{"compound": "ilmenite BiAgO₃", "method": "r2SCAN+rVV10", "calculated band gap [eV]": 0.00, "measured": "band gap 0.87 eV (powder, UV-vis spectra)"}
{"compound": "Po₂TeO₆", "space_group": "P3̄m1", "method": "DFT-r2SCAN", "hole mass in the heaviest direction [mₑ]": 1.71, "least vertical distance from the holes' band to the next, near its edge [eV]": 1.25, "electrons' least distance to the next band, among the states near their edge [eV]": 1.47}
{"compound": "NbMoSeS2", "space_group": "P-1", "method": "r2SCAN, for the best-conducting or the mean polarisation", "remark": "above a zero of ε1 at 0.74 eV that is too damped to count", "energy of the lowest plasmon for the best-conducting or the mean polarisation [eV]": 22.92}
{"compound": "FeCrO3", "space_group": "R-3", "method": "r2SCAN+U", "density [g/cm³]": 5.21, "measured": "FeCrO3 (R-3c): density 5 g/cm³"}